Calculated properties

Formula & Symmetry & Case & Theory & Remark & Result & expt. \\
\hline
rhombohedral AsGaInN & R3m & - & DFT (PBE) & - & E_form 0.2 eV per atom & - \\
cubic tin hafnium oxide SnHfO3 & Pm-3m & under an applied pressure of 3 GPa & DFT (PBE) & - & average volume per atom 14 Å3/atom & - \\
MnFe6Pd & P4/mmm & - & DFT (PBE) & - & average volume per atom 12 Å3/atom & - \\
α-BeO & - & +3% [11-20] uniaxial strain, lateral dimensions fixed & HSE06@PBE & - & calculated band gap E_g 9.1 eV & unstrained BeO (P63mc): band gap = 10.6 eV \\
monoclinic IPSn & Cm & - & r2SCAN meta-GGA & - & E_form -0.1 eV per atom & - \\
orthorhombic AsGa2Sb & Pmm2 & -2% (001) biaxial strain & DFT (PBE) & - & strain energy per atom 6.371 meV/atom; average in-plane stress (tensile positive) -1.905 GPa & - \\
rhombohedral sodium lithium niobium oxide NaLiNb2O6 & R3 & uniaxially strained by -0.8% along [0001] & DFT (PBEsol) & - & m_h* (harmonic average over directions) 2.549 m_0; strain energy per atom 0.448 meV/atom; tension-positive uniaxial stress -1.379 GPa & - \\
hexagonal hafnium niobium nitride HfNbN2 & P-6m2 & - & DFT (PBE) & - & lowest optical phonon frequency at Γ (imaginary shown as negative) 126.9 cm^-1 & - \\
orthorhombic GeHfO4 & Cmmm & - & TPSS & - & average volume per atom 11 Å3/atom & GeHfO4 (I41/a): volume = 10.34 Å³/atom (diffraction) \\
anatase-type O2Sn & - & uniaxially strained by -1% along [110] & GW (G0W0 from PBE) & - & calculated band gap E_g 3.2 eV & unstrained O2Sn (P42/mnm): band gap = 3.6 eV (bulk) \\
orthorhombic B2Ru & - & uniaxially strained by -0.8% along [100] & DFT (PBEsol) & - & lowest optical phonon frequency at Γ (imaginary shown as negative) 139.4 cm^-1 & - \\
tetragonal intermetallic EuPt2Bi2 & P4/nmm & - & PBE+U & - & average volume per atom 26 Å3/atom & - \\
Li3PS4 & I-42m & - & r2SCAN meta-GGA & - & electron band mass 1.14 m_0 & - \\
orthorhombic intermetallic FeCoPdNi & Pmmm & - & EAM (force field) & - & lowest optical phonon frequency at Γ (imaginary shown as negative) 150.1 cm^-1 & - \\
monoclinic tantalum niobium oxide Ta3NbO10 & Pm & uniaxially strained by -1% along [010] & DFT (PBE) & - & unit-cell parameter a 3.878 Å; unit cell dimension b 3.848 Å; lattice parameter c 13.15 Å; ρ_calc 6.733 g cm⁻³; mean nearest-neighbor separation 1.929 Å; shortest bond length from Nb to its first coordination sphere 1.893 Å & - \\
gamma-N4Si3 & - & - & DFT (PBEsol) & - & lowest optical phonon frequency at Γ (imaginary shown as negative) 309.9 cm^-1; average electronic part of the relative permittivity 5.305 & N4Si3 (amorphous): electronic permittivity = 4.2 \\
wurtzite OZn & - & - & GW (G0W0 from PBE) & - & calculated direct gap E_g,dir 1.770 eV & band gap = 3.2 eV (300 K) \\
trigonal tungsten molybdenum chromium nitride W3MoCrN5 & P3m1 & uniaxially strained by -1% along [0001] & DFT (PBEsol) & doubtful & maximum site-projected spin moment 0.649 μB & - \\
SnSrTi2O6 & Fm-3m & - & MACE-MPA-0 (machine-learned potential) & - & VRH shear modulus G 96.63 GPa; aggregate Young's modulus Y (VRH) 246.5 GPa; elastic stiffness constant C11 311.1 GPa; elastic stiffness constant C12 119.0 GPa; elastic stiffness constant C44 97.05 GPa; Poisson's ratio ν_H in the Hill approximation 0.276 & - \\
tetragonal strontium calcium zirconium oxide SrCaZr2O6 & P4mm & - & MACE-MPA-0+D3(BJ) (machine-learned potential) & - & lowest optical phonon frequency at Γ (imaginary shown as negative) -31.78 cm^-1 & - \\
tetragonal potassium lanthanum tin sulfide KLaSn2S6 & P4/mmm & - & revPBE & - & density of states within about 0.2 eV of the Fermi energy 0.166 states/eV per atom & - \\
Pb3HfTi2O9 & Cmmm & at 8 GPa & DFT (PBEsol) & - & average volume per atom 12 Å3/atom & - \\
Ga2O3 & C2/c & - & GLLB-SC & - & calculated band gap E_g 5.0 eV & Ga2O3 (beta, monoclinic, C2/m): band gap = 4.6 eV (powder, 300 K, diffuse reflectance) \\
hexagonal Co3Ge2SiTi3 & P-62m & -0.5% (0001) biaxial strain & DFT (PBE) & - & spin polarization P close to the Fermi level 7.52 %; maximum site-projected spin moment 0.165 μB; strain energy per atom 0.690 meV/atom; average in-plane stress (tensile positive) -1.142 GPa & - \\
Ru2CuAl6 & C2/m & at 5 GPa & PET-OMAD-S (machine-learned potential) & - & average volume per atom 13 Å3/atom & - \\
triclinic potassium silver cobalt oxide KAgCoO2 & P-1 & - & PBE+U & - & maximum site-projected spin moment 2.880 μB & - \\
PbSiCSn & Pmn21 & - & DFT-LDA & - & calculated band gap E_g 0.0 eV & - \\
orthorhombic GeSe8SiSn2 & Cmm2 & - & MACE-MPA-0 (machine-learned potential) & - & lowest optical phonon frequency at Γ (imaginary shown as negative) -74.49 cm^-1 & - \\
trigonal indium aluminum nitride InAl7N8 & P3m1 & +2% (10-10) biaxial strain & HSE06@PBE & - & calculated band gap E_g 2.3 eV & - \\
monoclinic Ni2OTe & P21/m & - & DFT (PBE) & - & density of states within about 0.2 eV of the Fermi energy 0.763 states/eV per atom; spin polarization P close to the Fermi level -4.47 %; maximum site-projected spin moment 0.579 μB & - \\
tetragonal thorium gallium hydride Th2GaH4 & I4/mcm & - & MACE-MPA-0 (machine-learned potential) & - & B_0 99 GPa & - \\
orthorhombic potassium bismuth hafnium oxide KBiHf2O6 & Amm2 & - & r2SCAN meta-GGA & doubtful & electron band mass 1.14 m_0 & - \\